Computed values

| Formula | Space group | experiment | Functional | Shear modulus [GPa] | Young's modulus [GPa] | Poisson ratio | Density [g/cm³] | Hydrostatic bulk modulus [GPa] | Universal anisotropy index |
|---|---|---|---|---|---|---|---|---|---|
| rhombohedral CsWBr$_6$ | R3m | - | r2SCAN+U+rVV10 | 2.8 | 7.9 | 0.38 | 4.52 | 11.1 | 8.2 |
| C40 TaGe$_2$ | P6$_4$22 | density 11.392 g/cm³ (CrSi2 type, X-ray density) | DFT (r2SCAN) | 116 | 282 | 0.21 | 11.3 | 162 | 0.11 |
| monoclinic Mg$_6$Pt$_5$Cu | P2/m | - | DFT (r2SCAN) | 57.1 | 149 | 0.30 | 10.6 | 124 | 1.2 |
| AlB2-type TaB$_2$ | - | shear modulus 228 GPa (powder), Young's modulus 550 GPa, density 12.58 g/cm³, bulk modulus 336.3 GPa (AlB2-type hexagonal, powder, equation of state from high-pressure X-ray diffraction) | DFT (r2SCAN) | 206 | 507 | 0.23 | 12.3 | 316 | 0.26 |